First-principles data

KNaLi2Se2 in P4mm
functional: GW (G₀W₀@PBE)
calculated minimum direct band gap: 3.648 eV

Mo2SSe3 in P-3m1, (0001) biaxial strain, ε = +0.75%
functional: HSE06@PBE
calculated minimum direct band gap: 1.748 eV

CsSrBr3 in P1, under an applied pressure of 1 GPa
functional: GW (G₀W₀@PBE)
calculated minimum direct band gap: 6.550 eV

PbHgS2 in I4/mcm
functional: PBE
calculated minimum direct band gap: 0.262 eV

Mg3S2Se in R3
functional: mBJ
calculated minimum direct band gap: 4.612 eV

ScNbO4 in Cmmm, with the lattice vectors of GaNbO4
functional: HSE06
calculated minimum direct band gap: 3.744 eV
experiment: ScNbO4 (P2/c): optical gap = 4.8 eV (from a fit with excitons, not a Tauc plot, at room temperature, by diffuse reflectance, on a powder)

Al8As7Sb in Pm, +1.2% uniaxial strain along [010]
functional: r2SCAN
calculated minimum direct band gap: 1.603 eV

delafossite CuYO2 in R-3m, applied [0001]–[1-100] shear of +4.5%
functional: PBEsol
calculated minimum direct band gap: 2.672 eV

Mo3WS8 in P-6m2
functional: PBE
calculated minimum direct band gap: 1.559 eV

BaAg2Se2 in I4/mmm
functional: PBE+D4
calculated minimum direct band gap: 0.823 eV

Ge3Si3N8 in Pm
functional: HSE06@PBE
calculated minimum direct band gap: 4.661 eV

Mg2Cd3O5 in Imm2, with the lattice vectors of Mg2Zn3O5
functional: r²SCAN+rVV10
calculated minimum direct band gap: 1.098 eV

La5AlO9 in R3
functional: rSCAN
calculated minimum direct band gap: 4.375 eV

CaC2-I
functional: HSE06@PBE
calculated minimum direct band gap: 3.753 eV

h-BN in P63/mmc
functional: HSE06@PBE
calculated minimum direct band gap: 4.843 eV
experiment: BN (hexagonal (h-BN), P63/mmc): smallest direct gap = 6.4 eV (film, 300 K, photocurrent spectroscopy)

Na2MgSe2 in Ibam, uniaxial strain ∥ [001]: +2.4%
functional: PBE0
calculated minimum direct band gap: 3.770 eV